Crystal & Symmetry & Case & Functional & Remark & Calculated band gap [eV] & measured \\
\hline
Ge₂Y₂Te₅ & No. 164 & biaxially strained by -0.75% in the (0001) plane & HSE06@PBE & - & 1.41 & - \\
rutile TiO₂ & No. 136 & biaxially strained by -0.75% in the (001) plane & HSEsol & - & 3.36 & unstrained TiO2 (rutile, P42/mnm): band gap = 3.05 eV (approximate) \\
LuZn3PAs2 & P-6m2 & -0.5% uniaxial strain along [0001] & PBEsol+U & - & 0.81 & - \\
CdZnS₂ & No. 160 & - & HSE06@PBE & - & 2.37 & - \\
In₂SeS & - & sheet & HSE06@PBE & - & 2.27 & - \\
AlB2P3 & Cmcm & - & PW91 & - & 0.53 & - \\
h-BN & - & - & GW (G0W0 from PBE) & - & 4.87 & band gap = 6.4 eV (hexagonal, approximate) \\
K₂Te & No. 225 & - & GW (G0W0 from LDA) & - & 3.56 & - \\
Pb₂SSe & No. 123 & under uniaxial strain of +3% in the [001] direction, other dimensions fixed & revPBE & - & 0.29 & unstrained PbS0.5Se0.5 (alloy, Fm-3m): band gap = 0.33 eV (300 K) \\
HfSi₂N₄ & No. 9 & - & DFT-PBE & - & 1.92 & - \\
Ni₂CuSn & No. 160 & (0001) plane strained biaxially by +2%, remaining dimensions unchanged & DFT-PBEsol & - & 0.00 & - \\
rutile GeO2 & P42/mnm & +1.5% uniaxial strain along [110], other dimensions held & TASK & - & 2.41 & unstrained GeO2 (rutile, P42/mnm): band gap = 4.68 eV \\
alpha-Cs₃Sb₂Cl₉ & No. 150 & - & PBE0@PBE & - & 3.53 & optical gap = 2.86 eV (single crystal, 295 K, UV-vis absorption edge) \\
HfV₄C₃ & No. 194 & at a pressure of 7.5 GPa & BLYP & - & 0.00 & - \\
hexagonal GeSb₄Te₇ & - & - & HSE03 & doubtful: the step to a band edge, which was taken from another method's bands, may not hold here & 0.30 & GeSb4Te7 (amorphous): optical gap = 0.5 eV (film, optical transmission) \\
MoSe2 & - & sheet & DFT-PBE & - & 1.45 & - \\
TiTaRuCo₅ & No. 25 & biaxially strained by +1% in the (100) plane & DFT-r2SCAN & - & 0.00 & - \\
YTaO₄ & No. 65 & - & DFT-PBE & - & 2.76 & YTaO4 (phase not stated): optical gap = 5.0 eV (luminescence excitation spectrum) \\
SnGeSi₄N₈ & No. 6 & biaxially strained by -1.5% in the (001) plane & DFT-PBE & - & 2.66 & - \\
Pt₃S₃Te₂Se & - & sheet, biaxial in-plane strain ε = -1% & DFT-HSE06 & - & 1.74 & - \\
MnRh2O4 & Fd-3m & +6.75% shear strain between [001] and [110] & DFT-r2SCAN & - & 1.14 & - \\
Ga₂TeS & No. 187 & - & PBE+D3(BJ) & - & 0.00 & - \\
CdSbAlS4 & I-4 & at 3 GPa & r2SCAN+D3(BJ) & - & 0.23 & - \\
Ge₂N₂O & No. 9 & ε_[010] = +1%, uniaxial & DFT-r2SCAN & - & 3.00 & - \\
SiGe & P-3m1 & - & DFT (LDA) & doubtful: the gap is so narrow that the bands may be crossed or inverted & 0.03 & Si0.5Ge0.5 (alloy, amorphous): optical gap = 1.45 eV (film, hydrogenated a-Si,Ge:H, about 50 at.% Ge, glow discharge, Tauc plot) \\
PbIn₄Te₇ & No. 164 & at the lattice parameters of PbBi₄Te₇ & DFT (LDA) & - & 0.00 & - \\
ZrTi₉Ge₆ & No. 38 & at a pressure of 6 GPa & DFT (LDA) & - & 0.00 & - \\
ScBN₂ & No. 156 & - & GW (G0W0 from PBE) & - & 2.81 & - \\
wurtzite InSb & No. 186 & biaxially strained by +2% in the (0001) plane & HSEsol & - & 0.00 & unstrained InSb (zincblende, F-43m): band gap = 0.18 eV (298 K) \\
cubic perovskite KNiF₃ & No. 221 & - & RPBE & - & 1.52 & band gap = 6.2 eV (cubic perovskite, approximate value) \\
SrMg₂N₂ & No. 164 & biaxially strained by -2.4% in the (0001) plane & GW (G0W0 from PBE) & - & 2.66 & - \\
In₄AlGaAs₂Sb₄ & No. 8 & (010) plane strained biaxially by +1%, remaining dimensions unchanged & vdW-DF-cx & - & 0.00 & - \\